Calculated properties

Compound  Space group  expt.  Theory  Result
C2H9Ag2N2S3Sb  Pc  -  r2SCAN+rVV10  in-plane effective electron mass m*e,∥ 0.80 m_0; electron DOS effective mass 3.3 m_0; CB effective density of states at 300 K 1.5e+20 per cm³; CB1–CB2 separation 0.01 eV; hole eff. mass 4.3 m_0; in-plane hole mass 2.9 m_0
YInI6  C2, #5  -  r2SCAN+rVV10  in-plane effective electron mass m*e,∥ 1.4 m_0; electron DOS effective mass 2.4 m_0; CB effective density of states at 300 K 9e+19 per cm³; CB1–CB2 separation 1.55 eV; hole eff. mass 1.4 m_0; in-plane hole mass 2.1 m_0
C16H12CdN2O8  P2/c, #13  -  r2SCAN+rVV10  in-plane effective electron mass m*e,∥ 16 m_0; electron DOS effective mass 8.8 m_0; CB effective density of states at 300 K 6.6e+20 per cm³; CB1–CB2 separation 0.00 eV; hole eff. mass 19 m_0; in-plane hole mass 14 m_0
AuInS2  Pccm, #49  -  r2SCAN+rVV10  in-plane effective electron mass m*e,∥ 0.25 m_0; electron DOS effective mass 0.39 m_0; CB effective density of states at 300 K 6.1e+18 per cm³; CB1–CB2 separation 0.23 eV; hole eff. mass 0.53 m_0; in-plane hole mass 0.53 m_0
MgGa2Br4  C2/m, #12  -  r2SCAN+rVV10  in-plane effective electron mass m*e,∥ 0.92 m_0; electron DOS effective mass 2.3 m_0; CB effective density of states at 300 K 8.8e+19 per cm³; CB1–CB2 separation 0.21 eV; hole eff. mass 2.0 m_0; in-plane hole mass 2.0 m_0
PbGe3S4  Pm, #6  -  r2SCAN+rVV10  in-plane effective electron mass m*e,∥ 1.1 m_0; electron DOS effective mass 1.7 m_0; CB effective density of states at 300 K 5.5e+19 per cm³; CB1–CB2 separation 0.16 eV; hole eff. mass 0.93 m_0; in-plane hole mass 0.70 m_0
NH4Sn(SO4)F  P21/c  -  r2SCAN+rVV10  in-plane effective electron mass m*e,∥ 0.82 m_0; electron DOS effective mass 1.4 m_0; CB effective density of states at 300 K 4.3e+19 per cm³; CB1–CB2 separation 0.00 eV; hole eff. mass 7.0 m_0; in-plane hole mass 5.1 m_0
Tl2FeCl2F2  C2/m, #12  -  r2SCAN+U+rVV10  in-plane effective electron mass m*e,∥ 0.40 m_0; electron DOS effective mass 0.68 m_0; CB effective density of states at 300 K 1.4e+19 per cm³; energy offset of the next same-spin conduction band 0.63 eV; hole eff. mass 27 m_0; in-plane hole mass 18 m_0
AuAsTe  Pca21  -  r2SCAN+rVV10  in-plane effective electron mass m*e,∥ 0.25 m_0; electron DOS effective mass 0.63 m_0; CB effective density of states at 300 K 1.3e+19 per cm³; CB1–CB2 separation 0.13 eV; hole eff. mass 0.36 m_0; in-plane hole mass 0.37 m_0
Na(H2SeO3)(HSeO3)  Pc, #7  -  r2SCAN meta-GGA  in-plane effective electron mass m*e,∥ 1.8 m_0; electron DOS effective mass 4.9 m_0; CB effective density of states at 300 K 2.7e+20 per cm³; CB1–CB2 separation 0.00 eV; hole eff. mass 7.6 m_0; in-plane hole mass 6.6 m_0
InSe3  P1, #1  -  r2SCAN+rVV10  in-plane effective electron mass m*e,∥ 0.44 m_0; electron DOS effective mass 1.0 m_0; CB effective density of states at 300 K 2.6e+19 per cm³; CB1–CB2 separation 0.67 eV; hole eff. mass 0.98 m_0; in-plane hole mass 0.66 m_0
CeBr3F  Pmma, #51  -  r2SCAN+rVV10  in-plane effective electron mass m*e,∥ 13 m_0; electron DOS effective mass 24 m_0; CB effective density of states at 300 K 2.9e+21 per cm³; CB1–CB2 separation 0.00 eV; hole eff. mass 2.1 m_0; in-plane hole mass 2.0 m_0
Fe3(O2)4(PO4)2  P-1, #2  -  r2SCAN+U+rVV10  in-plane effective electron mass m*e,∥ 9.5 m_0; electron DOS effective mass 8.9 m_0; CB effective density of states at 300 K 6.6e+20 per cm³; energy offset of the next same-spin conduction band 0.03 eV; hole eff. mass 33 m_0; in-plane hole mass 22 m_0
Tl2IF5  P-1, #2  -  r2SCAN+rVV10  in-plane effective electron mass m*e,∥ 0.70 m_0; electron DOS effective mass 0.99 m_0; CB effective density of states at 300 K 2.5e+19 per cm³; CB1–CB2 separation 1.25 eV; hole eff. mass 1.1 m_0; in-plane hole mass 0.94 m_0
HfCl2  P21/m, #11  -  r2SCAN+rVV10  in-plane effective electron mass m*e,∥ 0.42 m_0; electron DOS effective mass 2.7 m_0; CB effective density of states at 300 K 1.1e+20 per cm³; CB1–CB2 separation 0.02 eV; hole eff. mass 1.1 m_0; in-plane hole mass 0.92 m_0
Pb2MgBr6  C2/m, #12  -  r2SCAN+rVV10  in-plane effective electron mass m*e,∥ 0.52 m_0; electron DOS effective mass 0.79 m_0; CB effective density of states at 300 K 1.8e+19 per cm³; CB1–CB2 separation 0.55 eV; hole eff. mass 0.99 m_0; in-plane hole mass 0.95 m_0
NiMn2I6  C2/m, #12  -  r2SCAN+U+rVV10  in-plane effective electron mass m*e,∥ 2.5 m_0; electron DOS effective mass 4.5 m_0; CB effective density of states at 300 K 2.4e+20 per cm³; energy offset of the next same-spin conduction band 0.02 eV; energy of the opposite-spin conduction band minimum above the CBM 1.21 eV; hole eff. mass 1.2 m_0
C14H10CdN6S2  P-1, #2  -  r2SCAN+rVV10  in-plane effective electron mass m*e,∥ 2.2 m_0; electron DOS effective mass 4.2 m_0; CB effective density of states at 300 K 2.2e+20 per cm³; CB1–CB2 separation 0.82 eV; hole eff. mass 1.2 m_0; in-plane hole mass 0.98 m_0
TiS3  Cmcm, #63  TiS3 (P21/m): hole mass = 0.37 m_e (along a, nano-ARPES)  r2SCAN+rVV10  in-plane effective electron mass m*e,∥ 0.67 m_0; electron DOS effective mass 1.1 m_0; CB effective density of states at 300 K 3.1e+19 per cm³; CB1–CB2 separation 0.32 eV; hole eff. mass 0.73 m_0; in-plane hole mass 0.54 m_0
C4H8AgN3S  P21/m, #11  -  r2SCAN+rVV10  in-plane effective electron mass m*e,∥ 4.0 m_0; electron DOS effective mass 7.9 m_0; CB effective density of states at 300 K 5.5e+20 per cm³; CB1–CB2 separation 0.00 eV; hole eff. mass 11 m_0; in-plane hole mass 12 m_0
LaCe2I6  P-1, #2  -  r2SCAN+rVV10  in-plane effective electron mass m*e,∥ 29 m_0; electron DOS effective mass 10 m_0; CB effective density of states at 300 K 8e+20 per cm³; energy offset of the next same-spin conduction band 0.01 eV; energy of the opposite-spin conduction band minimum above the CBM 0.10 eV; hole eff. mass 2.9 m_0
MnAs4S7  C2/m  -  r2SCAN+rVV10  in-plane effective electron mass m*e,∥ 0.18 m_0; electron DOS effective mass 0.75 m_0; CB effective density of states at 300 K 1.6e+19 per cm³; energy offset of the next same-spin conduction band 0.02 eV; hole eff. mass 1.6 m_0; in-plane hole mass 1.6 m_0
PdH2S4O14  P21/c, #14  -  r2SCAN+rVV10  in-plane effective electron mass m*e,∥ 36 m_0; electron DOS effective mass 16 m_0; CB effective density of states at 300 K 1.6e+21 per cm³; energy offset of the next same-spin conduction band 0.00 eV; energy of the opposite-spin conduction band minimum above the CBM 3.15 eV; hole eff. mass 4.0 m_0
BiHgO2Cl  P21/m, #11  -  r2SCAN+rVV10  in-plane effective electron mass m*e,∥ 1.6 m_0; electron DOS effective mass 1.2 m_0; CB effective density of states at 300 K 3.3e+19 per cm³; CB1–CB2 separation 1.02 eV; hole eff. mass 3.5 m_0; in-plane hole mass 2.8 m_0
Sn2TeS3  C2/m, #12  -  r2SCAN+rVV10  in-plane effective electron mass m*e,∥ 0.38 m_0; electron DOS effective mass 0.79 m_0; CB effective density of states at 300 K 1.8e+19 per cm³; CB1–CB2 separation 0.02 eV; hole eff. mass 0.64 m_0; in-plane hole mass 0.55 m_0
GaSF  Pmn21  -  r2SCAN+rVV10  in-plane effective electron mass m*e,∥ 0.34 m_0; electron DOS effective mass 0.43 m_0; CB effective density of states at 300 K 7e+18 per cm³; CB1–CB2 separation 0.50 eV; hole eff. mass 1.7 m_0; in-plane hole mass 4.6 m_0
TlRuO4Cl  C2/m  -  r2SCAN+rVV10  in-plane effective electron mass m*e,∥ 4.8 m_0; electron DOS effective mass 4.1 m_0; CB effective density of states at 300 K 2.1e+20 per cm³; CB1–CB2 separation 0.10 eV; hole eff. mass 2.9 m_0; in-plane hole mass 3.1 m_0
C7H7CaNO6  C2/c, #15  -  r2SCAN+rVV10  in-plane effective electron mass m*e,∥ 6.5 m_0; electron DOS effective mass 6.3 m_0; CB effective density of states at 300 K 3.9e+20 per cm³; CB1–CB2 separation 0.00 eV; hole eff. mass 6.8 m_0; in-plane hole mass 4.6 m_0
AuVO4  Cc, #9  -  r2SCAN+rVV10  in-plane effective electron mass m*e,∥ 1.5 m_0; electron DOS effective mass 5.3 m_0; CB effective density of states at 300 K 3e+20 per cm³; CB1–CB2 separation 0.30 eV; hole eff. mass 2.5 m_0; in-plane hole mass 2.1 m_0
KF·2H2O  Pmc21, #26  -  r2SCAN+rVV10  in-plane effective electron mass m*e,∥ 0.57 m_0; electron DOS effective mass 0.56 m_0; CB effective density of states at 300 K 1.1e+19 per cm³; CB1–CB2 separation 1.83 eV; hole eff. mass 6.9 m_0; in-plane hole mass 5.8 m_0
CdC10N2H8Br2  Cmmm, #65  -  r2SCAN+rVV10  in-plane effective electron mass m*e,∥ 3.1 m_0; electron DOS effective mass 7.6 m_0; CB effective density of states at 300 K 5.3e+20 per cm³; CB1–CB2 separation 1.08 eV; hole eff. mass 1.2 m_0; in-plane hole mass 0.80 m_0
Na2TlOsBr8  P2/m  -  r2SCAN+rVV10  in-plane effective electron mass m*e,∥ 0.66 m_0; electron DOS effective mass 2.1 m_0; CB effective density of states at 300 K 7.6e+19 per cm³; energy offset of the next same-spin conduction band 0.10 eV; hole eff. mass 6.8 m_0; in-plane hole mass 7.9 m_0